Compound & Space group & Method & Result & experimental value \\
\hline
HfWN3 & R-3 & PBEsol & formation energy -0.94 eV per atom & - \\
monoclinic Sr3MoO6 & P21/c & r²SCAN & volume 14.5 Å³ per atom & - \\
orthorhombic CuAlSeS & I212121 & Boltzmann equation in r2SCAN & share of the lattice thermal conductivity that is tunnelling between modes at 300 K by the Boltzmann equation in r2SCAN 2.39 %; ratio of the lattice thermal conductivity in r2SCAN at 300 K in the best direction to that in the worst 1; lattice thermal conductivity in r2SCAN at 300 K in the worst direction 5.00 W/(m K); mean width of the phonons, as a share of their frequency, in r2SCAN at 300 K 2.7 %; mean lattice thermal conductivity at 300 K by the Boltzmann equation in r2SCAN 5.10 W/(m K) & - \\
rhombohedral GaAlAsP & R3m & ensemble Monte Carlo (on r2SCAN's valleys corrected by HSE06) & drift velocity of electrons at 100 kV/cm 1.06 10⁷ cm/s & - \\
rhombohedral PbSb2Te & R3m & r2SCAN+rVV10 & shear modulus 22 GPa; Young's modulus 55 GPa & - \\
monoclinic Nb2Mo2C3 & C2/m & PBEsol with the coupling to phonons & Sommerfeld coefficient γ 13.30 mJ/(mol K²) & - \\
AgInSi2As4 & I-4 & HSE06 & calculated band gap 0.90 eV & - \\
monoclinic Cu3PSe3S & Cm & Boltzmann equation in r2SCAN & share of the lattice thermal conductivity that is tunnelling between modes at 300 K by the Boltzmann equation in r2SCAN 3.86 %; ratio of the best direction's lattice thermal conductivity to the worst's at 300 K by the Boltzmann equation in r2SCAN 1.22; lattice thermal conductivity in its worst direction at 300 K by the Boltzmann equation in r2SCAN 2.58 W/(m K); mean width of the phonons, as a share of their frequency, at 300 K by the Boltzmann equation in r2SCAN 4.04 %; mean lattice thermal conductivity at 300 K by the Boltzmann equation in r2SCAN 2.87 W/(m K) & - \\
Li3Ti4O8 & Cm & r²SCAN & formation energy -2.97 eV per atom & - \\
cubic NaSbTe2 & Fd-3m & HSE06 & calculated band gap 1.35 eV & NaSbTe2 (alloy, Fm-3m): band gap 0.47 eV \\
tetragonal AgAuZn2 & P4/mmm & r²SCAN & spin polarisation of the current, negative for the minority spin 0.00 %; lowest plasma frequency of any direction 8.86 eV; highest plasma frequency of any direction 9.28 eV; resistivity times mean free path 8.8 10⁻¹⁶ Ω m²; resistivity times mean free path, along the best axis 8.5 10⁻¹⁶ Ω m²; resistivity times mean free path, along the worst axis 9.5 10⁻¹⁶ Ω m² & - \\
tetragonal CsGaP & P42/mcm & G0W0 from r2SCAN & electrons' onset of fast impact ionisation by G0W0 4.7 eV; holes' onset of fast impact ionisation by G0W0 4.0 eV; lifetime of electrons 15 eV above the conduction bottom by G0W0 0.71 fs; calculated band gap by G0W0, as the ionisation rates use it 1.65 eV & - \\